First-principles data

Within DFT-r2SCAN, ScCo (Pm-3m) is found to have a volume per atom of 15.4 Å^3/atom. When it is measured, the volume is 15.55 Å³/atom (diffraction).
Pb5AuCl12 (C2/m) was studied in r2SCAN+rVV10, where its volume per atom equals 29.5 Å^3/atom.
Within DFT-r2SCAN, MnPd5Al (P4/mmm) is found to have a volume per atom of 15.4 Å^3/atom.
Within DFT-r2SCAN, CaCuGa2 (R-3m) is found to have a volume per atom of 19.9 Å^3/atom.
Cs2PaO4 (cesium protactinium oxide) (I4/mmm) was studied in DFT-r2SCAN, where its volume per atom equals 21.4 Å^3/atom.
ScNiRh intermetallic (Imma) was studied in DFT-r2SCAN, where its volume per atom equals 14.8 Å^3/atom.
Sr2Ga3Sn (Fmmm) was studied in DFT-r2SCAN, where its volume per atom equals 27.2 Å^3/atom.
Within r2SCAN+rVV10, NaBeInF4 (P21/m) is found to have a volume per atom of 14.2 Å^3/atom.
Within DFT-r2SCAN, Tl2Pu3TeO12 (C2) is found to have a volume per atom of 18.2 Å^3/atom.
Cs5IBr4 (I4/mmm) was studied in r2SCAN+rVV10, where its volume per atom equals 49.1 Å^3/atom.
PdTeSe (P2_1/m) was studied in DFT-r2SCAN, where its volume per atom equals 22.7 Å^3/atom.
Within DFT-r2SCAN, V2RuPd6 (C2/m) is found to have a volume per atom of 14.5 Å^3/atom.
Within r2SCAN+U+rVV10, MoF5 (C2/m) is found to have a volume per atom of 13.3 Å^3/atom. Measurements on it find a volume of 14.65 Å³/atom (diffraction).
Within r2SCAN+rVV10, Cs2Li4SbAs (Pmm2) is found to have a volume per atom of 28.9 Å^3/atom.
Sr2Ni3ZnGe4 (strontium nickel zinc germanide) (P-4m2) was studied in DFT-r2SCAN, where its volume per atom equals 17.8 Å^3/atom.
Within DFT-r2SCAN, Ca2MnPt2 intermetallic (Immm) is found to have a volume per atom of 21.5 Å^3/atom.
K3AuSn4 intermetallic (Pmmn) was studied in DFT-r2SCAN, where its volume per atom equals 36.3 Å^3/atom.
KLaSe2 (potassium lanthanum selenide) (R-3m) was studied in r2SCAN+rVV10, where its volume per atom equals 31.8 Å^3/atom.
Within DFT-r2SCAN, Sr2IrAu3Ga4 intermetallic (P-4m2) is found to have a volume per atom of 20.5 Å^3/atom.
Pb5ZnGa6S15 (lead zinc gallium sulfide) (Ama2) was studied in DFT-r2SCAN, where its volume per atom equals 23.6 Å^3/atom. When it is measured, the volume is 22.98 Å³/atom (293 K, diffraction).
Within DFT-r2SCAN, WMo5 intermetallic (Cmmm) is found to have a volume per atom of 15.7 Å^3/atom.
TiTaMo2 (Fm-3m) was studied in DFT-r2SCAN, where its volume per atom equals 16.2 Å^3/atom.
TiTaRhIr (I-4m2) was studied in DFT-r2SCAN, where its volume per atom equals 15.3 Å^3/atom.
Within DFT-r2SCAN, Cu5Ge (R32) is found to have a volume per atom of 12.0 Å^3/atom.